First-principles data

With DFT-LDA, we obtain for a neutral Al vacancy (4-fold site) in BaAl4 (I4/mmm, no. 139) (under +1.5% of biaxial strain in the (001) plane, 25-atom cell) a maximum atomic displacement in the host lattice of 0.142 angstrom.
Calculations on a neutral Hg vacancy in montroydite (HgO) (32-atom cell, Hg-rich) with PET-OMAD-S+D3(BJ) (machine-learned potential) yield an E_form of 2.43 eV.
With GGA-PBE, we obtain for a (11-20)-oriented NiRu surface (R-3m, no. 166) (3.9 Å film) a calculated E_gap of 0.00 eV.
With GGA-PBEsol, we obtain for TaNbC2 (C2/m) a N(E) within ~0.2 eV of EF of 0.347 states/eV per atom.
With PET-OMAD-S (machine-learned potential), we obtain for Sc4InAl2GaN8 (P2/m, no. 10) a bulk modulus B0 of 201 GPa.
Calculations on Hf2TiC3 (P-3m1) with PET-OMAD-S (machine-learned potential) yield a bulk modulus B0 of 230 GPa.
With GGA-PBEsol, we obtain for a (110)-oriented BeFeNiSi surface (F-43m, no. 216) (5.7 Å film) (remark: doubtful) an average distance from each atom to its closest neighbor of 2.280 angstrom, a film thickness (nucleus to nucleus) of 3.929 angstrom and a shortest interatomic distance of 2.249 angstrom.
Calculations on Al2PAs (Cm) with DFT-LDA (remark: doubtful: it includes the strain energy of another functional's geometry) yield a formation energy per atom of -0.55 eV/atom.
With HSE06@PBE, we obtain for a (11-20)-oriented lithium niobate-type ZnGeO3 surface (10.2 Å film) a calculated lowest direct bandgap of 2.664 eV.
With r2SCAN meta-GGA, we obtain for β-InGaO3 a mean atomic volume of 12.3 Å^3/atom. Experiment gives InGaO3 (P63/mmc) a volume of 11.42 Å³/atom (diffraction).
With GGA-PBEsol, we obtain for a neutral Al vacancy in GaAlO3 (R3c, no. 161) (40-atom cell) a net spin magnetic moment per cell of 3 μB and a largest atomic spin magnetic moment of 0.339 μB.
With GGA-PBE, we obtain for a (111)-oriented bcc Fe surface (Im-3m, no. 229) (4.1 Å film) a total magnetic moment per atom of 2.72 μB/atom.